First-principles data

HSE03 gives YIrGa(001) surface (#62) (film thickness 15.4 Å) a computed Eg of 0.0 eV. DFT-r2SCAN gives Fe3GaAl2 (#123) (remark: doubtful) a computed Eg of 0.0 eV. DFT-HSE06 gives Ti2VC3(100) surface (#139) (film thickness 6.0 Å) a computed Eg of 0.0 eV. DFT-HSE06 predicts that the (110) surface of PdNiIn2 (Fm-3m) (9.0 Å film) has a computed Eg of 0.0 eV. DFT-PBEsol gives PtPdAgB(11-20) surface (#160) (film thickness 6.1 Å) a computed Eg of 0.0 eV. SG4 predicts that Zn2Sn2SiGeO10 (C2) has a computed Eg of 2.2 eV. DFT-HSE06 predicts that CsInBr3 (P-1) has a computed Eg of 3.6 eV. DFT-PBEsol predicts that IrRh2CoAl4(10-10) surface (#166) (film thickness 4.8 Å) has a computed Eg of 0.0 eV. DFT-HSE06 gives Y2FeRu3As2P2 (#5) a computed Eg of 0.0 eV. DFT-HSE06 gives InAl2P2As (#8) a computed Eg of 2.2 eV. HISS predicts that ordered Cd0.2Hg0.8S0.2Se0.8(100) surface (#119) (film thickness 8.6 Å) has a computed Eg of 1.7 eV. HSE06+D3(BJ) gives a free-standing 2D crystal of SbSe2 (#164) (2-layer-thick film) a computed Eg of 0.0 eV. DFT-PBEsol gives the (010) surface of RbInP (C2/m) (6.2 Å film) a computed Eg of 0.2 eV. DFT-HSE06 predicts that V4AuAlB2 (#38) has a computed Eg of 0.0 eV. DFT-HSE06 gives the (110) surface of Ba5AuAg4 (P4/mmm) (11.3 Å film) a computed Eg of 0.0 eV. DFT-HSE06 predicts that TaP2 (#2) has a computed Eg of 0.0 eV. DFT-PBEsol gives Ba3SrNi2Bi2O12 (P-4m2) a computed Eg of 0.0 eV. HISS+SOC predicts that the (001) surface of LuNbO4 (C2/m) (20.2 Å film) has a computed Eg of 5.3 eV. DFT-HSE06 gives CsK2Br3(010) surface (#71) (film thickness 13.7 Å) a computed Eg of 5.4 eV. sX-LDA predicts that ordered Al0.25Ga0.75Sb0.5As0.5 (#38) has a computed Eg of 0.5 eV. DFT-PBEsol gives a film with its surfaces parallel to the (11-20) planes of RuCu (thickness ≈ 8 Å) a computed Eg of 0.0 eV. DFT-HSE06 gives YGaN2 (#156) a computed Eg of 2.1 eV. TM predicts that antifluorite Rb2O(110) surface (#225) (film thickness 14.2 Å) has a computed Eg of 0.8 eV. DFT-r2SCAN predicts that the (110) surface of Zr2NbAg (P4/mmm) (9.6 Å film) has a computed Eg of 0.0 eV. DFT-r2SCAN predicts that Hf4NiGe(100) surface (#97) (film thickness 6.5 Å) has a computed Eg of 0.0 eV. r²SCAN+rVV10 predicts that FrRbCu2Te2 (#8) has a computed Eg of 0.7 eV. sX-LDA predicts that AgCuAl2S4 (#121) has a computed Eg of 2.4 eV. r²SCAN+D4 predicts that InGaAl3O8 (Cm) has a computed Eg of 0.0 eV. DFT-PBEsol predicts that ordered In0.8Ga0.2As(100) surface (#82) (film thickness 19.0 Å) has a computed Eg of 0.7 eV. Measurements on In0.8Ga0.2As (alloy, zinc blende, F-43m) find a band gap of 0.55 eV (film, 77 K, photoluminescence). r²SCAN+rVV10 gives a free-standing 2D crystal of Zr2WTiTe8 (#12) (2-layer-thick film) a computed Eg of 0.0 eV. BEEF-vdW gives Cu6Al(10-11) surface (#166) (film thickness 11.2 Å) a computed Eg of 0.0 eV. DFT-r2SCAN predicts that MgV2Cl6 (#12) (remark: not the ground state) has a computed Eg of 2.4 eV.